{"formula": "BeK2Se2", "sg": "#72", "xc": "hybrid DFT (HSE06)", "computed direct band gap [eV]": 3.98, "computed band gap with SOC [eV]": 3.76}
{"formula": "CaLi2Br4", "sg": "#12", "xc": "hybrid DFT (HSE06)", "computed direct band gap [eV]": 5.92, "computed band gap with SOC [eV]": 5.83}
{"formula": "Na4ZnAs2", "sg": "R-3m", "xc": "hybrid DFT (HSE06)", "computed direct band gap [eV]": 1.38, "computed band gap with SOC [eV]": 1.13}
{"formula": "HgMgSrF6", "sg": "#163", "xc": "hybrid DFT (HSE06)", "computed direct band gap [eV]": 5.16, "computed band gap with SOC [eV]": 5.01, "computed lowest direct bandgap including spin-orbit interaction [eV]": 5.01}
{"formula": "BiK2Cs4P", "sg": "#187", "xc": "hybrid DFT (HSE06)", "computed direct band gap [eV]": 0.74, "computed band gap with SOC [eV]": 0.31, "computed lowest direct bandgap including spin-orbit interaction [eV]": 0.37}
{"formula": "Rb2AcPuO6", "sg": "Fm-3m", "xc": "r2SCAN+U", "computed direct band gap [eV]": 2.17, "computed band gap with SOC [eV]": 1.58}
{"formula": "MoCaSr2O6", "sg": "#14", "xc": "hybrid DFT (HSE06)", "computed direct band gap [eV]": 3.83, "computed band gap with SOC [eV]": 3.78, "observed": "optical gap 2.7 eV (at room temperature, from the onset of optical absorption)"}
{"formula": "CaLaFeO4", "sg": "C2221", "xc": "hybrid DFT (HSE06)", "computed direct band gap [eV]": 3.53}
{"formula": "NiBiCaO5", "sg": "#14", "xc": "hybrid DFT (HSE06)", "computed direct band gap [eV]": 2.49, "computed band gap with SOC [eV]": 2.45}
{"formula": "ZnN6", "sg": "#5", "xc": "GW (G0W0 from r2SCAN)", "computed direct band gap [eV]": 6.70, "quasi-particle pole strength at the valence band top": 0.79, "quasi-particle pole strength at the conduction band bottom": 0.80, "computed band gap with SOC [eV]": 6.70, "computed lowest direct bandgap including spin-orbit interaction [eV]": 6.70}
{"formula": "Sr2GeSb2", "sg": "#14", "xc": "hybrid DFT (HSE06)", "computed direct band gap [eV]": 1.13, "computed band gap with SOC [eV]": 0.61, "computed lowest direct bandgap including spin-orbit interaction [eV]": 1.05}
{"formula": "AlBiSr2O6", "sg": "#225", "xc": "hybrid DFT (HSE06)", "computed direct band gap [eV]": 1.89, "computed band gap with SOC [eV]": 1.93, "computed lowest direct bandgap including spin-orbit interaction [eV]": 1.93}